formula, symmetry, system, functional, remark, result, expt.
rhombohedral HgNaF2, "R-3m, no. 166", -, DFT (PBEsol), -, average volume per atom 16.0 Å³ per atom, -
Ti2Sn, P63/mmc, -, DFT (PBEsol), without LO-TO splitting, highest optical phonon frequency at Γ 287 1/cm, -
orthorhombic NbWC2, "Pmm2, no. 25", -, PW91, -, D(E) averaged from about 0.2 eV below to about 0.2 eV above EF 0.607 states/eV per atom; mean magnitude of the group velocity on the Fermi surface 3.646 10⁵ m/s, -
delafossite CuGaO2, R-3m, +3.6% uniaxial strain along [0001], GW (G0W0@PBE), -, calculated bandgap 1.80 eV, "unstrained CuGaO2 (R-3m): band gap = 2.55 eV (powder, optical absorption)"